First-principles data

compound, space group, system, method, calculated VBM–CBM gap [eV], experiment
ScInN2, R-3m, -0.75% uniaxial strain along [0001], DFT (PBEsol), 1.9, -
GaScO3, R32, -, r2SCAN meta-GGA, 4.5, -
SrBaTi2O6, Fm-3m, -, DFT (PBE), 1.8, "Ba0.5Sr0.5TiO3 (alloy, Pm-3m): optical gap 3.96 eV (film)"
Cd3SSeTe, Imm2, +2% biaxial (001) strain at constant perpendicular cell length, HSE06@PBE, 1.1, -
SbTaC2, P6_3mc, -, PBE+D3(BJ), 0.0, -
NaPdPSe4, I4/mcm, -1.5% biaxial (100) strain at constant perpendicular cell length, PBE0@PBE, 2.2, -
SrZn2P2, P-3m1, -, r2SCAN meta-GGA, 1.1, "band gap 1.7 eV (powder, diffuse reflectance)"
β-LiAl, Fd-3m, "+1.5% biaxial strain in the (001) plane, other dimensions held", DFT-LDA, 0.0, "unstrained LiAl (NaTl type, Fd-3m): band gap 0 eV (metallic, no gap)"
Tl2As2SnS6, P-3, "+2.4% biaxial strain in the (0001) plane, other dimensions held", DFT-LDA, 0.7, "unstrained Tl2As2SnS6 (P-3): optical gap 1.68 eV (at an unstated temperature, by diffuse reflectance)"
ordered Cd0.8Zn0.2Se, I-4m2, -, WC, 0.4, -
InGaAl2N4, P-42m, -, HSEsol, 2.9, -
Sr2In2AlPb, P3m1, "+3.6% uniaxial deformation along [1-100], cell otherwise fixed", r2SCAN meta-GGA, 0.0, -
2H-WSe2, -, -, HSE06 hybrid DFT, 1.4, band gap 1.2 eV (2H)
PbSnSSe, Amm2, uniaxial strain ∥ [100]: -1%, DFT-LDA, 0.4, -
Ba2HgO3, C2/c, -, revPBE+D3(BJ), 1.4, -
NaInF4, R-3m, -, DFT-LDA, 4.3, -